{"compound": "ordered GaTe₀.₅Se₀.₅", "space_group": "R3m", "system": "-2.25% biaxial strain in the (0001) plane", "method": "DFT-LDA", "cell volume per atom [Å3/atom]": 25}
{"compound": "spinel Hf₃N₄", "method": "SevenNet-l3i5+D3(BJ) (machine-learned potential)", "cell volume per atom [Å3/atom]": 13, "experiment": "Hf3N4 (I-43d): volume 10.75 Å³/atom (diffraction)"}
{"compound": "NiCu₂Li intermetallic", "space_group": "P4/mmm", "method": "PET-OMat-S (machine-learned potential)", "cell volume per atom [Å3/atom]": 11}
{"compound": "cadmium tin aluminum oxide CdSnAl₄O₈", "space_group": "C2/m", "method": "GGA-PBEsol", "cell volume per atom [Å3/atom]": 11}
{"compound": "Ge₂ZrTiO₆", "space_group": "P4mm", "method": "SevenNet-0 (machine-learned potential)", "cell volume per atom [Å3/atom]": 14}
{"compound": "CoFe intermetallic", "space_group": "Cmmm", "method": "PET-OMat-S (machine-learned potential)", "cell volume per atom [Å3/atom]": 11, "experiment": "CoFe (Pm-3m): volume 11.66 Å³/atom (diffraction)"}
{"compound": "Mg6S3Se2Te", "space_group": "P3m1", "method": "GGA-PBE", "cell volume per atom [Å3/atom]": 26}
{"compound": "simple cubic Sb", "method": "PET-OMat-S (machine-learned potential)", "cell volume per atom [Å3/atom]": 30, "experiment": "volume 31.55 Å³/atom (diffraction)"}
{"compound": "zinc-blende GaP", "space_group": "F4̄3m", "method": "GFN1-xTB (tight binding)", "cell volume per atom [Å3/atom]": 23, "experiment": "volume 20.24 Å³/atom (diffraction)"}
{"compound": "MoW₂S₃Se₃", "space_group": "Cm", "system": "-1.5% biaxial strain in the (001) plane", "method": "PBE+D3(BJ)", "cell volume per atom [Å3/atom]": 18}
{"compound": "PdMnSbBi", "space_group": "P3m1", "method": "PET-OMat-S (machine-learned potential)", "cell volume per atom [Å3/atom]": 22}
{"compound": "CdZnTe2", "space_group": "P3m1", "system": "+1.5% uniaxial strain along [11-20]", "method": "bond-order (force field)", "cell volume per atom [Å3/atom]": 31}
{"compound": "sodium bismuth sulfide NaBiS₂", "space_group": "R3̄m", "system": "+3% uniaxial strain along [11-20]", "method": "GGA-PBE", "cell volume per atom [Å3/atom]": 25}
{"compound": "PbSi2C3", "space_group": "P63mc", "system": "-1.5% biaxial strain in the (11-20) plane", "method": "PET-OMat-S (machine-learned potential)", "cell volume per atom [Å3/atom]": 13}
{"compound": "Ga₂In₂SSe₃", "space_group": "P3m1", "system": "+1.5% biaxial strain in the (0001) plane", "method": "PBE+D3(BJ)", "cell volume per atom [Å3/atom]": 27}
{"compound": "niobium tungsten telluride NbWTe₄", "space_group": "Cm", "method": "rev-vdW-DF2", "cell volume per atom [Å3/atom]": 26}
{"compound": "ScInGa2O6", "space_group": "Cm", "method": "MACE-MPA-0 (machine-learned potential)", "cell volume per atom [Å3/atom]": 13}
{"compound": "lanthanum manganese cobalt silicide La₄Mn₃CoSi₄", "space_group": "Pmm2", "method": "MACE-MPA-0 (machine-learned potential)", "cell volume per atom [Å3/atom]": 21}
{"compound": "wurtzite ZnTe", "space_group": "P6₃mc", "system": "+1.5% biaxial strain in the (0001) plane", "method": "PET-MAD-S 1.6 (machine-learned potential)", "cell volume per atom [Å3/atom]": 29, "experiment": "unstrained ZnTe (P63mc): volume 27.59 Å³/atom (diffraction)"}
{"compound": "manganese nickel silver phosphide Mn₃Ni₂AgP₃", "space_group": "Amm2", "system": "-0.8% biaxial strain in the (001) plane", "method": "GGA-PBEsol", "cell volume per atom [Å3/atom]": 12}
{"compound": "RhCo intermetallic", "space_group": "P3̄m1", "system": "+1% uniaxial strain along [11-20]", "method": "SevenNet-0 (machine-learned potential)", "cell volume per atom [Å3/atom]": 13}
{"compound": "rock-salt PbSe", "system": "at 2 GPa", "method": "DFT-LDA", "cell volume per atom [Å3/atom]": 27, "experiment": "PbSe (Fm-3m) at ambient pressure: volume 28.45 Å³/atom (120 K, diffraction)"}
{"compound": "hcp Co", "space_group": "P63/mmc", "method": "GGA-PBEsol", "cell volume per atom [Å3/atom]": 10, "experiment": "volume 11.07 Å³/atom (diffraction)"}
{"compound": "AlTi₄CN₄", "space_group": "R3m", "method": "GFN1-xTB (tight binding)", "cell volume per atom [Å3/atom]": 9}
{"compound": "CdZnS2", "space_group": "R3m", "method": "PBE+D3(BJ)", "cell volume per atom [Å3/atom]": 22}
{"compound": "cadmium zinc sulfide CdZn₂S₃", "space_group": "I4̄m2", "system": "-2% biaxial strain in the (001) plane", "method": "PET-OMat-S (machine-learned potential)", "cell volume per atom [Å3/atom]": 22}
{"compound": "Ba3AsPO8", "space_group": "R3m", "method": "PET-OMat-S (machine-learned potential)", "cell volume per atom [Å3/atom]": 16}
{"compound": "Cd2Hg2SeSTe2", "space_group": "Pmm2", "system": "-0.75% biaxial strain in the (010) plane", "method": "GGA-PBEsol", "cell volume per atom [Å3/atom]": 30}
{"compound": "CdSnSe2", "space_group": "P-6m2", "method": "rVV10", "cell volume per atom [Å3/atom]": 35}
{"compound": "NbSnC2", "space_group": "P-3m1", "method": "PET-OMAD-S (machine-learned potential)", "cell volume per atom [Å3/atom]": 14}
{"compound": "alpha-Ti", "space_group": "P63/mmc", "system": "+2.25% uniaxial strain along [0001]", "method": "PET-OMAD-S (machine-learned potential)", "cell volume per atom [Å3/atom]": 17, "experiment": "unstrained Ti (P63/mmc): volume 17.66 Å³/atom (diffraction)"}
{"compound": "Co2OF3", "space_group": "Imma", "method": "PBE+U", "cell volume per atom [Å3/atom]": 11}